{"formula": "V2YK3O8", "sg": "P-3m1", "expt.": "volume = 16.37 Å³/atom (293 K, diffraction)", "xc": "r²SCAN", "V/N [Å³ per atom]": 16}
{"formula": "ZrIr5Te2", "sg": "I4/mmm", "xc": "PBE", "V/N [Å³ per atom]": 21}
{"formula": "Ru4FeSi3", "sg": "Im-3m", "xc": "r2SCAN+rVV10", "V/N [Å³ per atom]": 12}
{"formula": "HgSrNa2P2", "sg": "Pmc21", "xc": "r2SCAN+rVV10", "V/N [Å³ per atom]": 23}
{"formula": "SrLa2Fe2O7", "sg": "I4mm", "xc": "r2SCAN+U", "V/N [Å³ per atom]": 13}
{"formula": "BiKP2S6", "sg": "Pc", "expt.": "BiKP2S6 (P21): volume = 24.25 Å³/atom (293 K, diffraction)", "xc": "r2SCAN+rVV10", "V/N [Å³ per atom]": 24}
{"formula": "TcNb5Si2", "sg": "I4/mcm", "xc": "r²SCAN", "V/N [Å³ per atom]": 17}
{"formula": "MnLaO4", "sg": "I41/amd", "xc": "r2SCAN+U", "V/N [Å³ per atom]": 15}